With r²SCAN+U, we obtain for monoclinic manganese(II) phosphate (P2_1/c, #14) a ΔEf of -2.43 eV per atom. In the lab, Mn3(PO4)2 (phase not stated) shows a formation enthalpy of -771 kcal/mol (298 K).
Calculations on tetragonal calcium magnesium silicide (P4/nmm, #129) with vdW-DF-cx yield a magnetic moment of 0.00 μB per atom.
With r²SCAN+rVV10, we obtain for tetragonal Cs2IN3 (P4/mbm, #127) a mass per unit volume of 4.12 g cm⁻³, an energy relative to competing phases of -10 meV/atom and an E_coh of 3.68 eV per atom.
Calculations on orthorhombic intermetallic Cs2MgAu9 (Pmm2, #25) with GGA-PBEsol yield a mean atomic volume of 22.3 Å^3/atom.
Calculations on Sb2S3 (R-3m) with r²SCAN+D4 yield a modulus of elasticity in shear of 21 GPa and an E of 52 GPa.
With r²SCAN+U, we obtain for Fe3Sb2O10 (P42/mnm) a mean atomic volume of 10.9 Å^3/atom.
With r²SCAN+rVV10, we obtain for monoclinic Bi30GeIn32Te (Cm, #8) a bulk modulus of 35 GPa.
Calculations on a (0001) slab of trigonal Bi2Se (bismuth selenide) (P-3m1, #164) with r²SCAN+rVV10 yield a work function φ of 5.28 eV.
Calculations on a (-211) slab of triclinic La6O20P4Pb (P-1, #2) (against: InP) with band alignment (HSE06, as a correction to r²SCAN) (remark: about 1.1 eV less on a face of like energy) yield a HSE06 valence band offset (hole barrier) from InP of 1.64 eV and a lower of the electron and hole barriers from InP (HSE06, most stable facet) of 1.64 eV.
With DD-r²SCANH, we obtain for monoclinic CaMgC3 (calcium magnesium carbide) (P2_1/m, #11) a computed VBM–CBM gap of 1.98 eV.
Calculations on trigonal intermetallic Ti2Fe2CoGa (P-3m1, #164) with r²SCAN yield a bulk modulus of 210 GPa.
With r²SCAN+rVV10, we obtain for orthorhombic GdS24Sc23Te12 (Pmm2, #25) a bulk modulus of 56 GPa.
Calculations on interstitial N in Zr10Ga4Sn3 (P31m) with r²SCAN yield an E_bind (single N interstitial) of 3.43 eV, a ΔV_rel(N_i) of -0.8 Å³ and a net cell magnetic moment change ΔM for one added N atom of 0.00 μ_B.
With the study of adsorption in the RPA (on RPBE's orbitals and structures), we obtain for a (112) slab of tetragonal intermetallic Li2PdAl (P4_2/mmc, #131) an energy of on-top CO relative to the most favourable alternative site in the random-phase approximation of 0.00 eV.
Calculations on cubic lithium orthoniobate (I-43m, #217) with HSE06 yield a computed Eg^dir of 5.65 eV, a computed Eg (with SOC) of 5.64 eV, a mass per unit volume of 4.00 g cm⁻³ and an energy relative to competing phases of -31 meV/atom.
Calculations on tetragonal BiCaPr2Pt2Y2 (I-42m, #121) with r²SCAN yield a modulus of elasticity in shear of 22 GPa and an E of 59 GPa.
With HSE06, we obtain for Mg7Mn2O10 (C2) (remark: the magnetic order is undecided) a maximum magnetic moment on an individual atom of 4.11 μ_B, a magnetization of 0.00 T and an E(lowest non-FM order) − E(FM) of 0.0 meV per magnetic atom.
With HSE06, we obtain for CuMgAlS3 (C2221) a computed VBM–CBM gap of 2.69 eV.
Calculations on a (101) slab of tetragonal Ti2Co2SnTe (titanium cobalt tin telluride) (I-42d, #122) (no spin) with r²SCAN yield a surface energy σ of 1.92 J m⁻².
With r²SCAN, we obtain for monoclinic LiMg7O16Sn3V (P2, #3) a mean atomic volume of 11.2 Å^3/atom.
Calculations on monoclinic zirconium tungstate (C2, #5) with G0W0 with spin-orbit coupling yield a computed VBM–CBM gap of 3.09 eV. In experiments on ZrW2O8 (P213), the optical gap is 4.0 eV (at an unstated temperature).
With r²SCAN, we obtain for triclinic Ta9C10 (tantalum carbide) (P-1, #2) a mean atomic volume of 11.6 Å^3/atom.
With r²SCAN+rVV10, we obtain for a (100) slab of monoclinic As2GeO7 (C2, #5) an ionisation energy I at the semilocal level of 10.28 eV and an E_vac − E_CBM (semilocal DFT) of 6.99 eV.
Calculations on FeNi3 (P4/mmm) with r²SCAN yield a mean atomic volume of 10.8 Å^3/atom. In the lab, FeNi3 (Pm-3m) shows a volume of 11.14 Å³/atom (diffraction).
With r²SCAN, we obtain for rosiaite-type CoGeO6Te a bulk modulus of 157 GPa.
Calculations on tetragonal ordered CdSn0.5Ge0.5As2 (I-4, #82) with r²SCAN+rVV10 yield a mass per unit volume of 5.62 g cm⁻³, an energy relative to competing phases of 3 meV/atom and an E_coh of 2.96 eV per atom.
Calculations on monoclinic K2SSe3ZnZr (Cm, #8) with r²SCAN yield a modulus of elasticity in shear of 21 GPa and an E of 53 GPa.
Calculations on Ra2B2O5 (P21/c) with r²SCAN yield a mass per unit volume of 6.01 g cm⁻³, an energy relative to competing phases of -9 meV/atom and an E_coh of 6.17 eV per atom.
With r²SCAN, we obtain for cubic Ba2Pa2O7 (barium protactinium oxide) (Fd-3m, #227) a modulus of elasticity in shear of 56 GPa and an E of 144 GPa.
Calculations on tetragonal As3GeHf4S3SeSi8Ta4 (P4mm, #99) with r²SCAN yield an elongation of the equilibrium morphology of 1, an equilibrium crystal shape (ECS) flatness of 3.82, an area fraction of the dominant facet family in the Wulff shape of 64 %, an average surface energy of the equilibrium crystal shape of 0.80 J m⁻², a ΔEf (5 nm particle) of -0.643 eV per atom and a sphericity of the Wulff shape of 0.69.
Calculations on WC-type vanadium nitride (P-6m2, #187) with LDA yield a mass per unit volume of 6.61 g cm⁻³, an energy relative to competing phases of -209 meV/atom and a Fermi-level density of states of 0.15 per eV per atom. As measured, VN (cubic, Fm-3m) has a density of 6.11 g/cm³.
With r²SCAN, we obtain for a (010) slab of orthorhombic GaO5SiV (Pnma, #62) an ionization potential (IP) of 6.51 eV.